{"formula": "Cs2KFeF6 double perovskite", "xc": "r2SCAN+U", "K0 [GPa]": 40}
{"formula": "cubic ordered Cs0.75Na0.25Fe3O5", "sg": "Fm-3, cubic", "xc": "r2SCAN+U", "K0 [GPa]": 69}
{"formula": "tetragonal Fe4Ir", "sg": "I4/mmm, tetragonal", "xc": "DFT-r2SCAN", "K0 [GPa]": 204}
{"formula": "rhombohedral SrMnZr2O6", "sg": "R3, rhombohedral", "xc": "r2SCAN+U", "K0 [GPa]": 159}
{"formula": "tetragonal Fe2Ni5Cu", "sg": "P4/mmm, tetragonal", "xc": "DFT-r2SCAN", "K0 [GPa]": 204}
{"formula": "Rh4AsTe3", "sg": "Pmm2", "xc": "DFT-r2SCAN", "K0 [GPa]": 140}
{"formula": "hexagonal MnAs", "measured": "bulk modulus = 28.8 GPa (single crystal, Reuss value from compliances measured by Dörfler and Bärner)", "xc": "DFT-r2SCAN", "K0 [GPa]": 70}
{"formula": "rhombohedral Sr9Mo7O24", "sg": "R-3, rhombohedral", "xc": "DFT-r2SCAN", "K0 [GPa]": 161}
{"formula": "tetragonal HfNbMn2", "sg": "I4/mmm, tetragonal", "xc": "DFT-r2SCAN", "K0 [GPa]": 116}
{"formula": "orthorhombic BaHfSeS2", "sg": "P212121, orthorhombic", "xc": "r2SCAN+rVV10", "K0 [GPa]": 77}
{"formula": "monoclinic Cu2CdMn(AsO4)2", "sg": "C2/m, monoclinic", "xc": "r2SCAN+U", "K0 [GPa]": 122}
{"formula": "tetragonal NaIrSi", "sg": "P4/nmm, tetragonal", "xc": "r2SCAN+rVV10", "K0 [GPa]": 68}
{"formula": "Ti5BAs3", "sg": "P63/mcm", "xc": "DFT-r2SCAN", "K0 [GPa]": 157}
{"formula": "Li3Mg6Sb3N2", "sg": "P-3m1", "xc": "r2SCAN+rVV10", "K0 [GPa]": 44}
{"formula": "trigonal Sc4In2O9", "sg": "P-3c1, trigonal", "xc": "DFT-r2SCAN", "K0 [GPa]": 185}
{"formula": "monoclinic ScV2O6", "sg": "Cm, monoclinic", "xc": "r2SCAN+U", "K0 [GPa]": 47}
{"formula": "cubic PrTh3", "sg": "Pm-3m, cubic", "xc": "DFT-r2SCAN", "K0 [GPa]": 48}
{"formula": "monoclinic Tl2OsCOBr2F3", "sg": "P21/c, monoclinic", "xc": "r2SCAN+rVV10", "K0 [GPa]": 17}
{"formula": "tetragonal Li6Cu5AuAs2OCl2", "sg": "P4/mmm, tetragonal", "xc": "DFT-r2SCAN", "K0 [GPa]": 52}
{"formula": "tetragonal SmMgAu4Al5", "sg": "I-4m2, tetragonal", "xc": "DFT-PBEsol", "K0 [GPa]": 104}
{"formula": "tetragonal Fe6CoRh2", "sg": "I4/mmm, tetragonal", "xc": "DFT-r2SCAN", "K0 [GPa]": 198}
{"formula": "hexagonal Zr3Fe3Ga2Si", "sg": "P-62m, hexagonal", "xc": "DFT-r2SCAN", "K0 [GPa]": 125}
{"formula": "rhombohedral Be7B2C3", "sg": "R3m, rhombohedral", "xc": "DFT-r2SCAN", "K0 [GPa]": 207}
{"formula": "tetragonal KGaSe2", "sg": "I-4m2, tetragonal", "xc": "r2SCAN+rVV10", "K0 [GPa]": 39}
{"formula": "rhombohedral CaCu3MnTc3O12", "sg": "R-3, rhombohedral", "xc": "r2SCAN+U", "K0 [GPa]": 209}
{"formula": "VO2", "sg": "P4/nmm", "measured": "VO2 (monoclinic M1, P21/c): bulk modulus = 194 GPa (single crystal, 300 K, single-crystal XRD equation of state)", "xc": "r2SCAN+U", "K0 [GPa]": 75}
{"formula": "Cd17Br32", "sg": "R-3", "xc": "r2SCAN+rVV10", "K0 [GPa]": 24}
{"formula": "MnFeB2", "sg": "Pmmn", "xc": "DFT-PBEsol", "K0 [GPa]": 289}
{"formula": "orthorhombic Ca2SnS4", "sg": "Pmn21, orthorhombic", "xc": "r2SCAN+rVV10", "K0 [GPa]": 38}
{"formula": "cubic Mo2O3", "sg": "Ia-3, cubic", "xc": "r2SCAN+U", "K0 [GPa]": 186}
{"formula": "tetragonal Co3Cu5", "sg": "P4/mmm, tetragonal", "xc": "DFT-PBEsol", "K0 [GPa]": 190}
{"formula": "tetragonal Co2Be", "sg": "I4/mmm, tetragonal", "xc": "DFT-r2SCAN", "K0 [GPa]": 197}